When In$_3$Ga$_2$AlP$_6$ (Pm) (shear strain of +2.25% between the [010] and [100] directions) is calculated with HSE06@PBE, the theoretical band gap is 1.86 eV.
We ran TPSS on TlGaSeTe (P-6m2) and found that its theoretical band gap is 0.00 eV.
We ran HSE on Cd$_5$MgTe$_5$S (Cm) and found that its theoretical band gap is 0.34 eV.
We ran ωB97X on C$_4$H$_7$BrINO$_2$ (Cc) and found that its theoretical band gap is 8.70 eV.
We ran HISS on Sc$_2$RhCu (Fm$\bar{3}$m) and found that its theoretical band gap is 0.00 eV.
We ran PBEsol+U+SOC on BaPd$_5$ (F$\bar{4}$3m) and found that its theoretical band gap is 0.00 eV.
When monoclinic tantalum ditelluride (C2/m) (P = 4.5 GPa) is calculated with r2SCAN+D3(BJ), the theoretical band gap is 0.00 eV. Experimentally, TaTe2 (C2/m) at ambient pressure has a band gap of 0 eV (metallic, no gap).
We ran HSE on SnGe$_2$SiSe$_8$ (P$\bar{4}$) and found that its theoretical band gap is 2.72 eV.
When VBAsO (P4/nmm) is calculated with MS2, the theoretical band gap is 0.00 eV.
We ran GGA-PBEsol on HfZr$_2$VN$_4$ (Cm) (-0.75% uniaxial deformation along [100]) and found that its theoretical band gap is 0.00 eV.
When Sc$_3$AsS (P2$_1$/m) is calculated with LDA, the theoretical band gap is 0.00 eV.
When TaHf$_2$S$_4$Se$_2$ (P3m1) is calculated with r2SCAN-L, the theoretical band gap is 0.00 eV.
When NpRh$_2$Ge$_2$ (I4/mmm) (under biaxial strain of +1% in the (110) plane) is calculated with HSE, the theoretical band gap is 0.00 eV.
We ran r²SCAN on Ni5Sn (Cmmm) (+1% biaxial strain in the (001) plane) and found that its theoretical band gap is 0.00 eV.
When TaIr$_3$Al$_2$ (P4/mmm) is calculated with HSE, the theoretical band gap is 0.00 eV.
When Nb$_3$W$_6$Ta$_2$Mo (Immm) (P = 3 GPa) is calculated with HSE, the theoretical band gap is 0.00 eV.
We ran HSE on MgPt$_4$PdSb (P4/mmm) and found that its theoretical band gap is 0.00 eV.
We ran optB88-vdW on Y$_2$Cu$_2$Cd (Immm) and found that its theoretical band gap is 0.00 eV.
We ran r2SCAN+rVV10 on VMo$_2$PtTe$_8$ (P2/m) and found that its theoretical band gap is 0.00 eV.
When BaHg$_2$ (Imma) is calculated with HSE, the theoretical band gap is 0.00 eV.
When dihafnium silicide (Hf$_2$Si) (I4/mcm) (+3% uniaxial deformation along [100]) is calculated with MN12-SX, the theoretical band gap is 0.00 eV.
When SrCF (C2/m) (-4.5% biaxial (001) strain at constant perpendicular cell length) is calculated with evGW0@r2SCAN, the theoretical band gap is 6.43 eV.
When Lu3AlO6 (Cmc21) is calculated with GGA-PBEsol, the theoretical band gap is 3.90 eV.
We ran HSE on Mg$_2$AlBiO$_6$ (R3) and found that its theoretical band gap is 3.24 eV.
When In$_2$WO$_6$ (C2/m) is calculated with GGA-PBEsol, the theoretical band gap is 1.54 eV.
When Mg$_2$Sn$_3$O$_8$ (C2/m) (using the Mg$_2$Ru$_3$O$_8$ cell parameters) is calculated with OFR2, the theoretical band gap is 3.18 eV.
When HfSn2PtS8 (P3m1) is calculated with B1WC, the theoretical band gap is 1.69 eV.
We ran LDA (VWN) on NiAuCuIn (P4$_2$22) and found that its theoretical band gap is 0.00 eV.
We ran HSE on cubic perovskite barium bismuthate (P = 2 GPa) and found that its theoretical band gap is 0.00 eV.
When CoSnF$_6$ (I4/m) (AFM stacking of FM (110) layers) is calculated with HSE (remark: doubtful: the cells may differ in a second way, such as a distortion that only some of them made, so their differences needn't come from the stated change), the theoretical band gap is 3.73 eV.
We ran LDA on MoCrPt$_6$ (P4/mmm) and found that its theoretical band gap is 0.00 eV.
When Pb$_2$ZnHgTe$_4$ (Cmmm) is calculated with HSE, the theoretical band gap is 0.42 eV.